Computed values

γ′-gallium selenide, under biaxial strain of -3% in the (0001) plane
functional: DFT (LDA)
calculated band gap Eg: 1.40 eV
measured: unstrained GaSe (P-6m2): band gap = 2.0 eV (300 K)

Sr2CP2ClBr (Cm)
functional: DFT (LDA)
remark: doubtful
effective mass of electrons: 2.25 mₑ

Ga4BAs5 (R3m), ε_[11-20] = -0.5%, uniaxial
functional: r²SCAN+D4
strain energy: 0.210 meV atom⁻¹
σ_uniaxial (tensile > 0): -0.655 GPa

bismuth arsenate (I4_1/a)
functional: HSE06@PBE
calculated minimum direct energy gap: 4.357 eV

TaTi2N3 (tantalum titanium nitride) (R32)
functional: DFT-PBEsol
B0: 303 GPa

MoRh (P4/mmm)
functional: LDA (VWN)
calculated band gap Eg: 0.00 eV
measured: MoRh (phase not stated): band gap = 0 eV (a metal, no gap)

Ca2Mn2Rh2AsP3 (C2)
functional: DFT-r2SCAN
ρ_calc: 5.852 g cm⁻³
avg. NN distance rNN: 2.445 angstrom
unit cell dimension a: 5.633 angstrom
cell length b: 10.08 angstrom
lattice constant c: 5.636 angstrom
conventional-cell β: 90.26 °

HfRuIrSi2 (hafnium ruthenium iridium silicide) (I-4m2)
functional: HISS
calculated band gap Eg: 0.00 eV

Mg4LaCd intermetallic (P4/mmm)
functional: HISS
calculated band gap Eg: 0.00 eV

Pb7SSe5Te (R3m)
functional: PET-OMat-S (machine-learned potential)
Hill-averaged shear modulus GH: 21.88 GPa
Hill Young's modulus EH: 55.96 GPa
C11: 70.68 GPa
C12: 23.44 GPa
C13: 33.40 GPa
C33: 57.64 GPa

AgHS (Aem2), +0.75% biaxial strain in the (100) plane
functional: rVV10
remark: without LO-TO splitting
maximum zone-center phonon frequency (no LO-TO splitting): 2400 cm-1

Au2Br3Cl (Pm), at 4 GPa
functional: rVV10
remark: doubtful
electronic density of states near the Fermi level (within about 0.2 eV): 0.547 states/eV per atom

ZrHfRu2 intermetallic (P4/mmm)
functional: optB86b-vdW
electronic density of states near the Fermi level (within about 0.2 eV): 0.273 states/eV per atom
mean Fermi speed: 5.204 10⁵ m/s

MgIn3 (Fmmm)
functional: DFT-PBEsol
calculated band gap Eg: 0.00 eV

GeSi3 (Pmma), ε_[100] = +2%, uniaxial
functional: PBEsol on HSE06 bands with spin–orbit coupling
remark: doubtful
orientation-averaged electron mobility at 300 K: 662.2 cm² V⁻¹ s⁻¹
longitudinal electron mobility (parallel to stress, 300 K): 1347 cm² V⁻¹ s⁻¹
mean transverse electron mobility (⊥ to the loading axis, 300 K): 320.0 cm² V⁻¹ s⁻¹
Tr(μh)/3 at T = 300 K: 1699 cm² V⁻¹ s⁻¹
hole mobility along the stress direction at 300 K: 1101 cm² V⁻¹ s⁻¹
300 K mobility of holes averaged over directions perpendicular to the stress: 1998 cm² V⁻¹ s⁻¹

SrYIr4 intermetallic (F-43m)
functional: DFT-PBEsol
remark: without LO-TO splitting
maximum zone-center phonon frequency (no LO-TO splitting): 211 cm-1